## triclinic InFeF₆ (P1̄)
HSE06 results
remark: doubtful: two programs disagree under PBEsol
lattice constant a: 5.467 Å
lattice constant b: 5.467 Å

## orthorhombic zinc monoarsenide (ZnAs) (Pbca), P = 8 GPa
r2SCAN results
lattice constant a: 5.498 Å
lattice constant b: 7.059 Å
lattice constant c: 7.321 Å
density: 6.560 g/cm³
mean distance to the nearest neighbour: 2.395 Å
shortest distance from As to its first shell of neighbours: 2.393 Å
experiment: ZnAs (Pbca): a = 5.677, b = 7.28, c = 7.559 Å (X-ray diffraction, on the paper's own axes)